With optB86b-vdW, we obtain for B1 vanadium carbide an atomic volume of 8.9 Å³ per atom. Experiment gives it a volume of 9.14 Å³/atom (diffraction).
With PBE, we obtain for Ta2TiVC4 (space group C2/m) (-2.4% uniaxial strain along [010]) an atomic volume of 10.3 Å³ per atom.
Calculations on CaZrC4 (space group P-1) with PET-OMat-S (machine-learned potential) yield an atomic volume of 13.1 Å³ per atom.
With PBE+U, we obtain for Ag₂GdS₃Tl (space group Pnma) an atomic volume of 23.6 Å³ per atom.
Calculations on GeSi (space group Imm2) with LDA yield an atomic volume of 20.6 Å³ per atom.
With PBEsol, we obtain for O₃ScY (space group R3c) (uniaxial [0001] strain of -1.5%) an atomic volume of 12.5 Å³ per atom.
Calculations on GaAlN2 (space group R3m) with PBEsol yield an atomic volume of 10.9 Å³ per atom.
Calculations on AlMg (space group R3̄m) (uniaxial [11̄00] strain of -3%) with LDA yield an atomic volume of 18.3 Å³ per atom.
Calculations on rutile niobium dioxide (under 3 GPa pressure) with PET-OMat-S (machine-learned potential) yield an atomic volume of 12.1 Å³ per atom. Experiment gives NbO2 (I41/a) at ambient pressure a volume of 11.72 Å³/atom (diffraction).
Calculations on CaCu₃Zn₂ (space group Cmmm) (biaxially strained by -2% in the (010) plane) with PBE yield an atomic volume of 15.8 Å³ per atom.
Calculations on CuGaSeTe (space group P3̄m1) with PBE+D3(BJ) yield an atomic volume of 24.7 Å³ per atom.
With PBEsol, we obtain for Rb2Cu2Cl3Br3 (space group Cm) an atomic volume of 25.7 Å³ per atom.
With LDA, we obtain for TaW3S2Se6 (space group Pm) (+0.75% uniaxial strain along [001]) an atomic volume of 19.3 Å³ per atom.
Calculations on cubic O₇Pb₂Sb₂ with PET-OMAD-S (machine-learned potential) yield an atomic volume of 14.1 Å³ per atom. As measured, it has a volume of 12.78 Å³/atom (diffraction).
With r2SCAN, we obtain for MoAg (space group Cmmm) an atomic volume of 16.2 Å³ per atom.
Calculations on Br₁₂Cs₄GePb₃ (space group Im3̄m) with MACE-MPA-0 (machine-learned potential) yield an atomic volume of 41.6 Å³ per atom.